[HSE06@PBE] Sn2S3Se, Zr substituting for Sn (next to 5 S and 1 Se) in a sheet, 1 in 12: valence band maximum below the vacuum level = 6.65 eV
[WC] Br₂Cd, atomically thin sheet: valence band maximum below the vacuum level = 7.23 eV
[DFT-HSE06] ordered Zr₀.₅Ti₀.₅O₂ (Pmma), (100) surface, 7.8 Å thick layer: valence band maximum below the vacuum level = 7.72 eV
[DFT-PBE] vacancy-ordered double perovskite Cs₂I₆Sn, (111) surface, 13.9 Å thick layer: valence band maximum below the vacuum level = 5.72 eV [measured: Cs2I6Sn (Fm-3m): ionisation energy 5.92 eV (approximate value, X-ray photoelectron spectroscopy)]
[DFT-PBEsol] Be₂Cd₃S₄Te (I4̄m2), (100) surface, 7.7 Å thick layer: valence band maximum below the vacuum level = 4.44 eV
[DFT-PBE] CoO₃Y (R3̄c), (112̄0) surface, 5.3 Å thick layer: valence band maximum below the vacuum level = 4.62 eV
[WC] InN (F-43m), (110) surface, 8.9 Å film: valence band maximum below the vacuum level = 5.24 eV
[DFT-PBE] BN (F4̄3m), (110) surface, 5.1 Å thick layer: valence band maximum below the vacuum level = 6.46 eV
[DFT-PBE] W3S4Se2, sheet (remark: doubtful): valence band maximum below the vacuum level = 5.76 eV
[PBE0@PBE] PbSSeSn (R3m), (112̄0) surface, 4.3 Å thick layer: valence band maximum below the vacuum level = 5.49 eV
[DFT-PBEsol] ordered Sn₀.₅Ge₀.₅Se₀.₇₅S₀.₂₅, atomically thin sheet (remark: doubtful): valence band maximum below the vacuum level = 4.72 eV
[RPBE+D3] ordered AlP₀.₅Sb₀.₅ (P3m1), (112̄0) surface, 12.3 Å thick layer: valence band maximum below the vacuum level = 4.74 eV
[DFT-r2SCAN] ordered Sc₀.₆Al₀.₄N (C2/m), (100) surface, 17.6 Å thick layer: valence band maximum below the vacuum level = 4.10 eV
[DFT-r2SCAN] HfO₄Si (Cmmm), (010) surface, 9.8 Å thick layer: valence band maximum below the vacuum level = 7.02 eV
[HSE06@PBE] WSSe (R3m), sheet, 2 layers (remark: doubtful): valence band maximum below the vacuum level = 4.44 eV
[DFT (LDA)] ordered W₀.₅Mo₀.₅O₃ (Pm), atomically thin sheet, thickness of 2 layers (remark: doubtful): valence band maximum below the vacuum level = 7.98 eV
[DFT-PBE] β-NOTa, (001) surface, 7.7 Å thick layer: valence band maximum below the vacuum level = 6.87 eV
[DFT-PBEsol] As₂Ga₂InSb (P3m1), (112̄0) surface, 8.5 Å thick layer: valence band maximum below the vacuum level = 4.72 eV
[PBE+D3] Sb₂SnTe₄, neutral Te vacancy (VTe) (6-fold site) in a sheet, calculated in a cell of 28 atoms (remark: doubtful): valence band maximum below the vacuum level = 4.29 eV
[DFT-PBEsol] Ga2AlAsSb2 (P3m1), (11-20) surface, 6.4 Å film: valence band maximum below the vacuum level = 4.86 eV
[DFT (LDA)] Al₂BInSb₄ (R3m), (112̄0) surface, 8.4 Å thick layer: valence band maximum below the vacuum level = 4.88 eV
[PBE+D3(BJ)] As₂CdSi (R3m), (112̄0) surface, 4.1 Å thick layer: valence band maximum below the vacuum level = 5.29 eV
[DFT-r2SCAN] As₂In₃Sb (P3m1), (112̄0) surface, 8.8 Å thick layer: valence band maximum below the vacuum level = 5.00 eV
[r²SCAN+D3(BJ)] ordered SnPtS₃.₅Se₀.₅ (Cm), atomically thin sheet, 1 monolayer (remark: doubtful): valence band maximum below the vacuum level = 6.61 eV
[DFT-PBE] rucklidgeite (Bi₂PbTe₄), atomically thin sheet, thickness of 2 layers: valence band maximum below the vacuum level = 5.07 eV
[DFT-PBE] ordered Hf₀.₅Zr₀.₅O₂ (Pmmn), (100) surface, 7.1 Å thick layer: valence band maximum below the vacuum level = 6.01 eV
[PBE+D3(BJ)] InTe (R3m), atomically thin sheet, thickness of 3 layers (remark: doubtful): valence band maximum below the vacuum level = 4.79 eV
[DFT-r2SCAN] α-cristobalite O₂Si (P4₁2₁2), (001) surface, 5.3 Å thick layer: valence band maximum below the vacuum level = 8.26 eV [measured: O2Si (amorphous): ionisation energy 9.4 eV]
[PBEsol+D3(BJ)] cuprite (Cu₂O), (111) surface, 4.9 Å thick layer: valence band maximum below the vacuum level = 5.24 eV [measured: ionisation energy 5.62 eV (cuprite, simple cubic, (111) face, 300 K, photoemission with 6 eV laser light)]
[HSEsol] Al₂CTe (R3m), (112̄0) surface, 12.7 Å thick layer: valence band maximum below the vacuum level = 4.92 eV
[rVV10] Bi2Sb2SeTe5 (Pm), sheet, 2 layers (remark: doubtful): valence band maximum below the vacuum level = 5.08 eV
[DFT-r2SCAN] tetragonal HfO₂, (100) surface, 5.3 Å thick layer: valence band maximum below the vacuum level = 4.83 eV